Calculated properties

Calculations on Mo6InAs in Pm-3 with PET-OMAD-S (machine-learned potential) yield a bulk modulus of 234 GPa.

With PBEsol, we obtain for zinc-blende ZnS in F-43m a bulk modulus of 78 GPa. As measured, it has a bulk modulus of 77.1 GPa.

With PBE, we obtain for AlN a mean high-frequency relative permittivity of 4.509, a static refractive index n(0) averaged over directions of 2.123 and a Δn (n_e − n_o) of 0.054. Measurements on it find an electronic permittivity of 4.6 and a refractive index of 2.11 (at 1550 nm, 300 K).

With PET-OMAD-S (machine-learned potential), we obtain for HfNb3Si4 in Pmmm (remark: without LO-TO splitting) a top zone-centre optical mode of 388 1/cm.

Calculations on BN in P-6m2 (-1.5% biaxial strain in the (0001) plane) with GFN1-xTB (tight binding) (remark: doubtful) yield a direction-averaged hole mass m_h (harmonic mean) of 1.794 m₀.

With PBEsol, we obtain for RuFe4 in Fmmm a unit-cell parameter a of 2.817 Å, a length of lattice vector b of 4.138 Å, a lattice parameter c of 20.08 Å, a calculated density of 9.208 g/cc, an average nearest-neighbour interatomic distance of 2.416 Å and a shortest Fe–neighbor distance in the first coordination shell of 2.395 Å.

Calculations on cubic TiRu in Pm-3m, No. 221 (in the HfRu lattice) with r2SCAN yield an average nearest-neighbour interatomic distance of 2.793 Å and an average nearest-neighbor distance at the 8-coordinate Ti site of 2.793 Å.

Calculations on LiMo3S6 in P-3m1 (at 1.5 GPa) with PBE+D3(BJ) yield a mean density of states in a window of roughly ±0.2 eV centred on E_F of 0.544 states/eV per atom.

Calculations on trigonal SnSi4C5 in P3m1, No. 156 with GFN1-xTB (tight binding) yield a single-crystal elastic constant C13 of 80.28 GPa, a single-crystal elastic constant C33 of 421.7 GPa, a single-crystal elastic constant C44 of 92.60 GPa, a ν (Hill average) of 0.246, an estimated Vickers hardness (empirical correlation) of 18.40 GPa and a longitudinal sound speed in the polycrystalline material of 9.336 km/s.

Calculations on rhombohedral Hf8O13 in R-3, No. 148 (biaxially strained by +0.8% in the (10-10) plane) with PBEsol (remark: doubtful) yield an effective mass of electrons of 0.69 m₀.

Calculations on hexagonal In2SbBr in P-6m2, No. 187 (at 3 GPa) with PBE+D3(BJ) yield a calculated density of 7.038 g/cc, an average nearest-neighbour interatomic distance of 3.002 Å, a shortest Sb–neighbor distance in the first coordination shell of 3.146 Å, a largest Sb–ligand distance in the first coordination shell of 3.146 Å and a volume strain ε_V of -37.65 %.

With PBEsol, we obtain for rhombohedral ScGaO3 in R32, No. 155 (R32 ordered phase, 12% dissimilar pairs) a total-energy difference E − E(ordered R3c) of -2.786 meV per atom.